DFT results

According to GGA-PBEsol, Ba5SrLa2Cd8 (I4/mmm) (remark: without LO-TO splitting) has a maximum zone-center phonon frequency (no LO-TO splitting) of 110 1/cm. At the r²SCAN level, HfVMo2N4 (P3m1) (-1% biaxial strain in the (0001) plane) shows a perpendicular strain ε_⊥ along the (0001) normal of 0.565 %. According to PET-MAD-S 1.6 (machine-learned potential), Ba3LiMg4 (P4/mmm) has a V/N of 36.3 A^3/atom. At the GGA-PBEsol level, Co5GaC2 (Immm) (+0.5% biaxial strain in the (001) plane) shows a V/N of 9.4 A^3/atom. At the SevenNet-l3i5 (machine-learned potential) level, Cu2HgSnTe4 (Ama2) shows an E_form of -0.16 eV/atom. According to GGA-PBEsol, Mg2SiO4 (C2/m) has a computed direct band gap of 4.258 eV. In experiments on Mg2SiO4 (forsterite, Pnma), the band gap is 8.8 eV. At the r²SCANh level, Mg2BeCd3Te6 (P3m1) (-1% biaxial strain in the (0001) plane) shows a computed direct band gap of 2.117 eV. At the GGA-PBEsol level, B6As5Sb (Cm) (+2% biaxial strain in the (001) plane) shows a V/N of 14.8 A^3/atom. According to r²SCAN, Fe2Pt2Ni5 (C2/m) has a density of states within about 0.2 eV of the Fermi energy of 0.821 states/eV per atom, a spin polarization ratio near the Fermi energy of -64.30 % and a maximum site-projected spin moment of 3.067 Bohr magnetons. According to LDA, Ta2SiGe3 (C2) has a density of states within about 0.2 eV of the Fermi energy of 0.303 states/eV per atom. According to rVV10, C12H10N2Te2 (P1) (at 4.5 GPa) (remark: doubtful: the cell isn't fully relaxed) has a V/N of 9.8 A^3/atom. According to r²SCAN, CoPt7 (I4/mmm) (-0.8% biaxial strain in the (001) plane) has a density of states within about 0.2 eV of the Fermi energy of 0.999 states/eV per atom, a spin polarization ratio near the Fermi energy of -5.93 % and a maximum site-projected spin moment of 2.251 Bohr magnetons. At the MACE-MPA-0 (machine-learned potential) level, MnRuSi4 (P4/mmm) (remark: without LO-TO splitting) shows a maximum zone-center phonon frequency (no LO-TO splitting) of 442 1/cm. At the rev-vdW-DF2 level, N2O (Pnma) (+1.12% shear strain between [001] and [100]) (remark: doubtful: the differences between the cells may be largely numerical noise or rounding) shows a m_e* of 1.87 m_0. At the r²SCAN level, Sr2UNiO6 (Fm-3m) shows a V/N of 13.6 A^3/atom. At the r²SCAN level, BaF2 (P63/mmc) (at 4 GPa) shows a V/N of 15.8 A^3/atom. Experiment gives BaF2 (Fm-3m) at ambient pressure a volume of 19.86 Å³/atom (diffraction). According to r²SCAN+rVV10, ThZrTiO6 (Cm) (-0.8% uniaxial strain along [100]) has a harmonic mean of the directional hole effective masses of 1.550 m_0, an E_strained − E_unstrained of 0.402 meV atom⁻¹ and a σ (uniaxial, tension positive) of -1.172 GPa. According to HSE, Al3B3N3SbP2 (P31m) has a computed direct band gap of 1.329 eV and a median optical transition energy E_med of 6.738 eV. According to LDA, CsInTlBi (R3m) (on the lattice of CsLiTlBi) (remark: doubtful: the gap is so narrow that the bands may be inverted) has a m_e* of 0.12 m_0. At the PBEsol+DMFT level, Sc3TiSn2N2 (P3m1) (+0.8% biaxial strain in the (0001) plane) shows a computed bandgap energy of 0.00 eV. According to optB88-vdW, Na3PSe4 (Pmn21) has a m_e* of 0.38 m_0. According to WC, CaY2O4 (Fd-3m) (on the lattice of CaLa2O4) has a computed direct band gap of 3.567 eV. At the LDA level, RbK2P (Pm-3m) (remark: doubtful: it includes the strain energy of another functional's geometry) shows an energy relative to the ordered Fm-3m structure of 207.9 meV atom⁻¹. At the mBEEF level, K2VBr6 (Fm-3m) (spins alternating (001) planes) shows a maximum site-projected spin moment of 1.187 Bohr magnetons. According to HISS+SOC, Ru2CoNiAl4 (P4mm) has a V/N of 12.2 A^3/atom. According to MACE-MPA-0 (machine-learned potential), SrB2PbO6 (R-3) (+3% biaxial strain in the (0001) plane, other dimensions held) has an E_strained − E_unstrained of 17.36 meV atom⁻¹ and an average in-plane stress (tensile positive) of 6.563 GPa. At the HISS level, V4O9 (Pnma) shows a V/N of 11.7 A^3/atom. When V4O9 (Pnma) is measured, the volume is 11.76 Å³/atom (diffraction). At the MACE-MPA-0+D3(BJ) (machine-learned potential) level, SnPtS2Se2 (Pm) (remark: doubtful: it relaxed to a cell whose proportions differ from the given one's by over 8%; without LO-TO splitting) shows a maximum zone-center phonon frequency (no LO-TO splitting) of 337 1/cm. At the r²SCAN level, Rb3RhH6 (Fm-3m) shows a theoretical density of 3.693 g/cm³, a mean distance to the closest neighbouring atom of 2.057 Å, a cell length a of 8.694 Å and a mean Rh-site bond distance (CN = 6) of 1.665 Å. At the GGA-PBEsol level, Mn2Ni3 (R-3m) (-1.2% biaxial strain in the (10-10) plane) (remark: doubtful) shows a density of states within about 0.2 eV of the Fermi energy of 1.562 states/eV per atom and a maximum site-projected spin moment of 0.454 Bohr magnetons. At the GGA-PBEsol level, Cd2OTe (I-42d) (-1.5% biaxial strain in the (100) plane) shows a V/N of 23.3 A^3/atom. At the HSE level, Fe (Fm-3m) (spins up-up-down-down) shows a density of states within about 0.4 eV of the Fermi energy of 0.431 states/eV per atom and a maximum site-projected spin moment of 2.788 Bohr magnetons. Measurements on Fe (γ (fcc), Fm-3m) find an ordered moment of 0.7 μB (for Fe, approximate, metastable γ-Fe at low temperature).